compound; symmetry; system; theory; remark; V/N [Å³ per atom]; lab value
fluorite zirconia; -; -; rVV10+U; -; 11; volume 11.34 Å³/atom (diffraction)
AsP₃; R3m, #160; -2.25% biaxial strain in the (0001) plane; rev-vdW-DF2; doubtful: it relaxed to a cell whose proportions differ from the given one's by over 8%; 21; -
boron monoselenide; Fmm2, #42; -; LDA; -; 16; -
VNb₆; R-3, #148; -; MACE-MPA-0 (machine-learned potential); -; 18; -